{"compound": "PbTi2O6", "space_group": "Pbcn", "method": "r2SCAN", "volume [Å³ per atom]": 11.2}
{"compound": "Sc5Ga2Sb", "space_group": "Cmcm, No. 63", "method": "r2SCAN", "volume [Å³ per atom]": 21.6}
{"compound": "Nb3In", "space_group": "Pm-3n", "method": "r2SCAN", "volume [Å³ per atom]": 18.7, "expt.": "volume = 18.64 Å³/atom (diffraction)"}
{"compound": "rock-salt yttrium antimonide", "space_group": "Fm-3m, No. 225", "method": "PBEsol", "volume [Å³ per atom]": 28.6, "expt.": "volume = 29.28 Å³/atom (diffraction)"}
{"compound": "Hf4CN4", "space_group": "I4/m, No. 87", "system": "no spin", "method": "r2SCAN", "volume [Å³ per atom]": 14.2}
{"compound": "10H-zinc sulphide", "space_group": "P63mc, No. 186", "method": "r2SCAN", "volume [Å³ per atom]": 19.6, "expt.": "volume = 19.76 Å³/atom (10-layer polytype, diffraction)"}
{"compound": "Th2SnN2", "space_group": "I4/mmm", "method": "r2SCAN", "volume [Å³ per atom]": 23.5}
{"compound": "A15-type V3Ge", "method": "PBEsol", "volume [Å³ per atom]": 13.0, "expt.": "volume = 13.55 Å³/atom (diffraction)"}
{"compound": "NaGd2CuS4", "space_group": "Cmcm, No. 63", "method": "r2SCAN", "volume [Å³ per atom]": 22.2}
{"compound": "Ti8GaC4", "space_group": "I4/m", "method": "r2SCAN", "volume [Å³ per atom]": 13.3}
{"compound": "MgIn2GeN4", "space_group": "Pmn21, No. 31", "method": "r2SCAN", "volume [Å³ per atom]": 13.6}
{"compound": "nickel metasilicate (NiSiO3)", "space_group": "C2/c, No. 15", "method": "r²SCAN+U", "volume [Å³ per atom]": 10.7}
{"compound": "ordered Hf0.75Zr0.25C", "space_group": "Pm-3m, No. 221", "method": "r²SCAN+rVV10", "volume [Å³ per atom]": 12.6}
{"compound": "AlGePo", "space_group": "R-3m, No. 166", "method": "r2SCAN", "volume [Å³ per atom]": 30.6}
{"compound": "Sc8FeCu2", "space_group": "C2/m", "method": "r²SCAN+rVV10", "volume [Å³ per atom]": 19.8}
{"compound": "Sr3Mg8V(PO4)8", "space_group": "P-3", "method": "PBE0", "volume [Å³ per atom]": 13.4}